Compound  Symmetry  System  Functional  Remark  Result  experiment
ErNi4Ag  F-43m, #216  -  DFT (r2SCAN)  -  largest spin moment on one atom 2.856 μB  -
Bi2FeAlO6  P4/mmm, #123  at a pressure of 6 GPa  PBE+U  doubtful  largest spin moment on one atom 4.136 μB  -
TiVI6  P-31m, #162  uniaxial strain ∥ [0001]: -0.5%  r2SCAN+rVV10  -  largest spin moment on one atom 2.346 μB  -
NiCrO4  Cmcm, #63  biaxially strained by +1.6% in the (001) plane  DFT-PBE  -  largest spin moment on one atom 1.515 μB  -
LiCo3Al2O8  R3m, #160  -  PBE+U  -  largest spin moment on one atom 0.000 μB  -
super-tetragonal BiFeO3  -  (001) biaxial strain, ε_∥ = +1.6%, ε_⊥ = 0  rev-vdW-DF2  -  largest spin moment on one atom 3.694 μB; energy relative to the unstrained cell 5.055 meV/atom; mean in-plane stress, positive in tension 4.098 GPa  unstrained BiFeO3 (rhombohedrally distorted perovskite, R3c): ordered moment = 4.11 μB (single crystal, for Fe)
Os2FeO6  P2_1/c, #14  -  PBE+U  -  largest spin moment on one atom 4.250 μB  -
NiP2O6  P-1, #2  -  DFT (r2SCAN)  -  largest spin moment on one atom 1.676 μB  -
CdMnS2  C2/m  +3% biaxial strain in the (001) plane  DFT-PBE  -  largest spin moment on one atom 4.264 μB; energy relative to the unstrained cell 13.11 meV/atom; mean in-plane stress, positive in tension 3.628 GPa  -
Pb2MnO3F  P4/nmm, #129  -  DFT (r2SCAN)  -  largest spin moment on one atom 3.750 μB  -
CaCo4O8  R-3m, #166  +2% axial strain along [0001] at fixed cross-section  DFT-PBE  -  largest spin moment on one atom 0.427 μB  -
MnPS3  C2/m, #12  biaxially strained by -1% in the (001) plane  rev-vdW-DF2  -  largest spin moment on one atom 4.137 μB; energy relative to the unstrained cell 1.812 meV/atom; mean in-plane stress, positive in tension -1.371 GPa  unstrained MnPS3 (C2/m): ordered moment = 4.43 μB (for Mn, by neutron diffraction)
CdMnTi2O6  R3, #146  biaxially strained by +1.5% in the (0001) plane  DFT (LDA)  -  largest spin moment on one atom 4.643 μB  -
TiNi15Al4  P4/mmm, #123  -  DFT-PBE  -  largest spin moment on one atom 0.270 μB  -
CdI2-type FeBr2  P-3m1  -  hybrid DFT (HSE06)  doubtful: the run may have ended in a false, metastable or unconverged electronic or spin state  largest spin moment on one atom 3.633 μB  ordered moment = 4.2 μB (for Fe, 4.2 K)
Gd5CoTl3  P63/mcm  -  PBE+U  -  largest spin moment on one atom 7.050 μB  -
Na2LiNi3O6  P-1  -4.5% biaxial strain in the (010) plane  hybrid DFT (HSE06)  -  largest spin moment on one atom 0.866 μB  -
Mn2Ga4O9  Pbam, #55  -  PBE+U  -  largest spin moment on one atom 3.910 μB  -
Sr3CdCrO6  R-3c, #167  -  PBE+U  -  largest spin moment on one atom 2.030 μB  -
GdAg3P3  Cmcm, #63  -  PBE+U  -  largest spin moment on one atom 6.890 μB  -
ZnTiFeO4  P4_122, #91  -  PBE+U  -  largest spin moment on one atom 3.720 μB  -
Sr3B2Cr3O12  P-62m, #189  -  PBE+U  -  largest spin moment on one atom 2.360 μB  -
NaCrSe2  R-3m, #166  uniaxial strain ∥ [1-100]: -0.75%  DFT (LDA)  -  largest spin moment on one atom 3.308 μB  unstrained NaCrSe2 (R-3m): ordered moment = 2.3 μB (for Cr, neutron diffraction)
VSe2  -  ultrathin sheet  HSEsol  -  largest spin moment on one atom 1.373 μB  -
Ba4Co2In2O9  Fmmm, #69  -  DFT (r2SCAN)  -  largest spin moment on one atom 2.450 μB  -
Na2CoSnO4  C2/m  +1% biaxial strain in the (001) plane  r2SCAN+rVV10  -  largest spin moment on one atom 2.575 μB  -
Ba3Fe3Al2  P63/mmc  -  DFT-PBE  -  largest spin moment on one atom 2.270 μB  -
NaV4O10  C2/m, #12  -  DFT (r2SCAN)  -  largest spin moment on one atom 0.410 μB  -
NaYMn2O6  Pmn2_1, #31  -  DFT (r2SCAN)  -  largest spin moment on one atom 2.870 μB  -
CuF2  -  ultrathin sheet  DFT-PBEsol  -  largest spin moment on one atom 0.693 μB  -
LiGdOS  P4/nmm, #129  (001) biaxial strain, ε_∥ = +1%, ε_⊥ = 0  DFT-PBE  -  largest spin moment on one atom 6.771 μB; energy relative to the unstrained cell 1.608 meV/atom; mean in-plane stress, positive in tension 1.847 GPa  -
Sr2HfMnO6  P4/mmm, #123  -  DFT-PBEsol  not the ground state  largest spin moment on one atom 2.674 μB  -